Benchmark for A15 Cr3Ga (Pm-3n)

Volume
- calculated, DFT-PBEsol: 11.66 Å³/atom
- calculated, r²SCANh: 15.05 Å³/atom
- calculated, optB86b-vdW: 11.85 Å³/atom
- calculated, DFT-PBE: 12.1 Å³/atom
- calculated, revTPSS: 11.72 Å³/atom
- calculated, MS2: 12.05 Å³/atom
- calculated, OFR2: 11.7 Å³/atom
- calculated, DFT (r2SCAN): 14.39 Å³/atom
- calculated, hybrid DFT (HSE06): 15.53 Å³/atom
- calculated, LAK: 15.08 Å³/atom
- calculated, revPBE+D3: 11.61 Å³/atom
- calculated, HSEsol: 14.83 Å³/atom
- calculated, vdW-DF2: 12.8 Å³/atom
- calculated, DFT (LDA): 11.32 Å³/atom
- expt.: 12.58 Å³/atom (diffraction)

Lattice constant a
- calculated, r²SCANh: 4.938 Å
- calculated, PBE0: 4.984 Å
- calculated, DFT-PBEsol: 4.535 Å
- calculated, rVV10: 4.612 Å
- calculated, vdW-DF3-opt2: 4.558 Å
- calculated, SCAN: 4.825 Å
- calculated, DFT (LDA): 4.491 Å
- calculated, DFT-PBE: 4.592 Å
- calculated, r²SCAN0: 5.006 Å
- calculated, BLYP: 4.648 Å
- calculated, hybrid DFT (HSE06): 4.99 Å
- calculated, vdW-DF-cx: 4.544 Å
- calculated, DFT (r2SCAN): 4.864 Å
- calculated, MS2: 4.585 Å
- expt.: 4.645 Å (Cr3Si type)
- expt.: 4.652 Å
- expt.: 4.65 Å (A15)

Formation energy
- calculated, PBE+D3: -0.074 eV/atom
- calculated, PBE0: -0.076 eV/atom
- calculated, hybrid DFT (HSE06): -0.081 eV/atom
- calculated, LAK: 0.007 eV/atom
- calculated, DFT (r2SCAN): -0.008 eV/atom
- calculated, optB86b-vdW: -0.046 eV/atom
- calculated, AM05: -0.095 eV/atom
- calculated, DFT-PBE: -0.037 eV/atom
- calculated, r²SCAN+D3: -0.004 eV/atom
- calculated, PET-OMATPES (a learned potential that was trained on r²SCAN), at its own relaxed structure and not DFT's: -0.049 eV/atom
- calculated, DFT (LDA): -0.094 eV/atom
- calculated, vdW-DF2: 0.099 eV/atom
- calculated, DFT-PBEsol: -0.08 eV/atom
- calculated, OFR2: -0.007 eV/atom
- expt.: -47.2 kJ/mol, or -0.1223 eV/atom (formation enthalpy, powder, 298 K, direct synthesis calorimetry)
- expt.: -47.1 kJ/mol, or -0.122 eV per atom (formation enthalpy, give or take 0.019, by high-temperature direct synthesis calorimetry)